Simulation summary

1. cubic CsPbBr3: HSE06@PBE (remark: doubtful: the k-mesh, or the interpolation on it, may be too coarse) computed Eg 2.38 eV
2. ordered Ta0.5Nb0.5C (R-3m), +2.25% uniaxial strain along [0001]: DFT-r2SCAN computed Eg 0.00 eV
3. C1 Cr1 Ta1 W1 (P-3m1), -1.2% uniaxial strain along [0001]: DFT-r2SCAN computed Eg 0.00 eV
4. As3 N5 (Imm2), -1.2% biaxial strain in the (100) plane: PBE0@PBE computed Eg 3.21 eV
5. SnSi4C5 (Imm2): DFT-PBEsol computed Eg 0.80 eV
6. S2 Zr1, two-dimensional crystal, -1.5% uniaxial strain along a shortest lattice vector: DFT (LDA) computed Eg 0.80 eV
7. Ba2 O9 Sr1 Ti3 (P3m1), -2% uniaxial strain along [1-100]: DFT-PBE computed Eg 2.26 eV
8. ordered Ga0.75Al0.25N (P-43m): DFT (LDA) computed Eg 2.37 eV [experimental value: Ga0.75Al0.25N (alloy, P63mc): band gap 3.95 eV (film, 106 nm, 300 K, spectroscopic ellipsometry)]
9. W2MoReS8 (P3m1), -2.4% biaxial strain in the (0001) plane: r²SCAN+rVV10 computed Eg 0.00 eV
10. cubic PbTiO3, started as Pmmm: DFT-HSE06 computed Eg 2.65 eV
11. Al1 Ga1 In1 P3 (Cm), at 1 GPa: HSE06@PBE computed Eg 2.22 eV
12. ordered In0.5Ga0.5Se (P6_3mc): DFT (LDA) computed Eg 0.19 eV
13. ilmenite-type ZnSiO3 (R-3): HSE06@PBE computed Eg 5.47 eV
14. ferroelectric LiNbO3 (R3c), +3% biaxial strain in the (11-20) plane: PBE0@PBE computed Eg 5.96 eV [experimental value: unstrained LiNbO3 (R3c): band gap 4.0 eV (approximate)]
15. C1 Cu3 Se1 (Pmmm), +1% uniaxial strain along [100]: DFT-PBE computed Eg 0.00 eV
16. Be1 S3 Se1 Zn3 (R3m): DFT-PBEsol computed Eg 1.83 eV